{"formula": "orthorhombic Ge1 O1 Sn3", "sg": "Cmcm", "xc": "DFT (r2SCAN)", "V/N [Å³ per atom]": 21.2}
{"formula": "monoclinic Se1 Te1 Zr1", "sg": "C2/m", "xc": "r2SCAN+rVV10", "Debye characteristic temperature from elastic data [K]": 206.0}
{"formula": "C15 HfW2", "sg": "Fd-3m", "lab value": "volume 18.23 Å³/atom (diffraction)", "xc": "PET-MAD-S 1.6 (machine-learned potential)", "V/N [Å³ per atom]": 18.3}
{"formula": "rhombohedral Cu1 Ni1 Pt2 Sc4", "sg": "R-3m", "xc": "DFT (PBEsol)", "formation enthalpy [eV atom⁻¹]": -0.83}
{"formula": "rhombohedral Ag4 As2 Mg1", "sg": "R-3m", "xc": "MS-PBEl", "density of states N(E) averaged over approximately E_F ± 0.2 eV [states/eV per atom]": 0.139}
{"formula": "rhombohedral Al2 Cu4 Ir1", "sg": "R-3m", "xc": "DFT (PBEsol)", "density of states N(E) averaged over approximately E_F ± 0.2 eV [states/eV per atom]": 0.357}
{"formula": "tetragonal Be1 Ge2 Hg1 P4", "sg": "I-4", "xc": "DFT (r2SCAN)", "harmonic mean of the directional hole effective masses [m_0]": 0.214}
{"formula": "Zr2PdSi2", "sg": "P4/mbm", "xc": "BEEF-vdW", "formation enthalpy [eV atom⁻¹]": -0.90}
{"formula": "trigonal Mg1 O3 Zn2", "sg": "P3m1", "lab value": "Mg1 O3 Zn2 (alloy, P63mc): band gap 3.99 eV (film, optical transmission)", "xc": "DFT (r2SCAN)", "calculated energy gap [eV]": 1.70}
{"formula": "tetragonal Cr5 Ir1", "sg": "P4/mmm", "xc": "DFT (PBEsol)", "formation enthalpy [eV atom⁻¹]": 0.02}
{"formula": "monoclinic C7H3F2N", "sg": "P2_1/m", "xc": "HSE06+D3(BJ)", "calculated energy gap [eV]": 4.39}
{"formula": "RhIn3", "sg": "Cmcm", "xc": "MACE-MPA-0 (machine-learned potential)", "Debye characteristic temperature from elastic data [K]": 214.8}